When GaN (P63mc) is measured, the bulk modulus is 200 GPa (recommended rounded value). According to PET-MAD-S 1.6 (machine-learned potential), wurtzite GaN in No. 186 has a bulk modulus of 189 GPa.

According to MACE-MPA-0 (machine-learned potential), L12 PdNi3 has a bulk modulus of 193 GPa.

At the PBEsol level, YAlN2 in No. 156 shows a bulk modulus of 138 GPa.

At the PET-MAD-S 1.6 (machine-learned potential) level, Al5P3N2 in No. 160 shows a bulk modulus of 105 GPa.

Measurements on ScN (Fm-3m) find a bulk modulus of 221 GPa (powder, synchrotron XRD in a diamond anvil cell to 53.9 GPa). At the vdW-DF2 level, rock-salt ScN in Fm-3m shows a bulk modulus of 176 GPa.

At the PBE level, TiNb in Pm-3m shows a bulk modulus of 136 GPa.

Measurements on InTe (I4/mcm) find a bulk modulus of 28.7 GPa (high-pressure diffraction). At the PET-OMat-S (machine-learned potential) level, InTe in No. 194 shows a bulk modulus of 41 GPa.

According to PBE, BaFe2HfO6 in No. 123 has a bulk modulus of 152 GPa.

According to PBEsol, Cd6S5Se in No. 156 has a bulk modulus of 60 GPa.

According to r²SCAN, ZrTaC2 in No. 123 has a bulk modulus of 282 GPa.

As measured, SiC (β (cubic), F-43m) has a bulk modulus of 224 GPa. At the SevenNet-0 (machine-learned potential) level, SiC in No. 44 shows a bulk modulus of 148 GPa.

According to rev-vdW-DF2, HfSSe in No. 156 has a bulk modulus of 36 GPa.

According to PET-OMat-S (machine-learned potential), WV7N8 in No. 164 has a bulk modulus of 326 GPa.

Measurements on Mn (α, I-43m) find a bulk modulus of 120 GPa. At the PBEsol level, Mn in No. 229 shows a bulk modulus of 255 GPa.

According to MACE-MPA-0 (machine-learned potential), SnGeSi4 in No. 156 has a bulk modulus of 75 GPa.

Experimentally, PbHfO3 (orthorhombic perovskite, Pbam) has a bulk modulus of 142 GPa. At the revTPSS level, cubic perovskite PbHfO3 shows a bulk modulus of 179 GPa.

According to PBE+D3(BJ), LiAgCl2 in No. 166 has a bulk modulus of 41 GPa.

According to MACE-MPA-0 (machine-learned potential), MoRu2Co3 in P3m1 has a bulk modulus of 235 GPa.

At the PET-OMat-S (machine-learned potential) level, Ti5Al3N8 in C2/m shows a bulk modulus of 259 GPa.

According to SevenNet-0 (machine-learned potential), CaTa2O6 in No. 136 has a bulk modulus of 172 GPa.

At the SevenNet-0+D3(BJ) (machine-learned potential) level, CsSrI3 in No. 221 shows a bulk modulus of 14 GPa.

At the MACE-MPA-0 (machine-learned potential) level, Mg4GeSnO8 in No. 156 shows a bulk modulus of 103 GPa.

Measurements on unstrained InN (Fm-3m) find a bulk modulus of 170 GPa. At the PBE level, rock-salt InN (on the lattice of ScN) shows a bulk modulus of 282 GPa.

According to PET-MAD-S 1.6 (machine-learned potential), TaMo3As4 in P-6m2 has a bulk modulus of 171 GPa.

According to PET-MAD-S 1.6 (machine-learned potential), CuGa2SnN4 in No. 187 has a bulk modulus of 179 GPa.

At the r²SCAN level, GaAl2Sb3 in No. 156 shows a bulk modulus of 55 GPa.

At the PET-MAD-S 1.6 (machine-learned potential) level, Ga2AlAs3 in No. 119 shows a bulk modulus of 65 GPa.

According to AM05, Ga2AlSb3 in No. 119 has a bulk modulus of 50 GPa.

According to r²SCAN, CsO3Cl in No. 160 has a bulk modulus of 18 GPa.

According to PBEsol, Li3Au in No. 225 has a bulk modulus of 38 GPa.

According to PBEsol, B4P2AsSb in No. 25 has a bulk modulus of 143 GPa.

According to PET-OMAD-S (machine-learned potential), Hf3Si3N8 in No. 174 has a bulk modulus of 149 GPa.